DFT results

Formula & Space group & Case & Functional & Remark & Result & experiment \\
\hline
tetragonal Mo1 Ti2 Zr1 & #123 & - & WC & - & mean atomic volume 17.4 A^3/atom & - \\
hexagonal Pt1 Sr3 & #182 & - & DFT-r2SCAN & doubtful: the average over energy may be far from the value at the Fermi level itself, and can even change the other way & average DOS within approximately ±0.2 eV of the Fermi level 0.568 states/eV per atom & - \\
orthorhombic Ge2 Si1 Ti3 V2 Zr1 & #38 & - & DFT-PBEsol & - & mean atomic volume 15.6 A^3/atom & - \\
tetragonal C1 Fe2 La1 Zn2 & #123 & - & PET-OMat-S (machine-learned potential) & doubtful: the cell is unstable against strain in DFT & G$_{H}$ 77.27 GPa; Hill-averaged Young's modulus 188.2 GPa; single-crystal elastic constant C11 238.4 GPa; single-crystal elastic constant C12 61.34 GPa; single-crystal elastic constant C13 63.70 GPa; single-crystal elastic constant C33 161.9 GPa & - \\
A-type La$_{2}$O$_{3}$ & - & [11$\bar{2}$0] axis strained uniaxially by -1% & DFT-PBEsol & without LO-TO splitting & highest optical phonon frequency at Γ 440 cm⁻¹ & unstrained La2O3 (P-3m1): highest zone-centre phonon = 408 cm⁻¹ (single crystal, Raman spectroscopy) \\
rhombohedral Ge1 I2 La2 & #166 & at a pressure of 2 GPa & rev-vdW-DF2 & - & change in cell volume -6.327 % & - \\
cubic B1 Co6 Hf2 & #225 & -0.75% isotropic strain within the (001) plane & DFT-PBEsol & - & average DOS within approximately ±0.2 eV of the Fermi level 0.820 states/eV per atom; near-E$_{F}$ spin polarization 5.90 %; largest on-site spin moment 0.338 μB; strain-induced change in total energy 1.522 meV atom⁻¹; average in-plane stress (tensile positive) -2.736 GPa & - \\
tetragonal Cu4 Mo1 Ti5 & #123 & - & DFT-PBEsol & - & lowest optical phonon frequency at Γ (imaginary shown as negative) 61.81 cm⁻¹ & - \\
orthorhombic Br2 Cl2 Cu1 In1 Tl1 & #65 & - & DFT-r2SCAN & doubtful: the average over energy may be far from the value at the Fermi level itself, and can even change the other way & average DOS within approximately ±0.4 eV of the Fermi level 0.440 states/eV per atom & - \\
Ta3Mn8Mg & P3m1 & - & MACE-MPA-0 (machine-learned potential) & - & ΔH$_{f}$ -0.17 eV/atom & - \\
Al4CO4 & Cmc21 & +1% uniaxial strain along [100] & DFT-PBEsol & - & strong optical absorption onset E$_{onset}$ at 10 μm⁻¹ 5.018 eV; power reflection coefficient at 589 nm 9.999 %; 589 nm refractive index 1.925; extinction coefficient κ (λ = 589 nm) 0.000; 193 nm refractive index 2.349; extinction coefficient κ (λ = 193 nm) 0.804 & unstrained Al4CO4 (orthorhombic): refractive index = 2.01 (at 589 nm, greatest principal value) \\
SnGeSc4Se8 & R3m & - & DFT (LDA) & - & calculated smallest valence-to-conduction band gap at the same k-point 0.987 eV & - \\
cubic Ba2 Mn1 S6 U1 & #225 & - & DFT-PBEsol & - & mean atomic volume 23.8 A^3/atom & - \\
monoclinic I4 O12 Rb1 Sc1 & #5 & - & DFT-HSE06 & - & mean Sc-site bond distance (CN = 4) 2.099 Å & - \\
orthorhombic Ba2 Bi1 P1 Zn1 & #36 & - & PET-OMat-S (machine-learned potential) & - & mean atomic volume 33.8 A^3/atom & - \\
orthorhombic Ga1 Mn1 Rh1 & #62 & - & DFT-PBEsol & not the ground state & average DOS within approximately ±0.4 eV of the Fermi level 0.682 states/eV per atom; near-E$_{F}$ spin polarization -4.77 %; G$_{H}$ 63.27 GPa; Hill-averaged Young's modulus 166.4 GPa; largest on-site spin moment 3.025 μB; isotropic Poisson ratio (VRH) 0.315 & - \\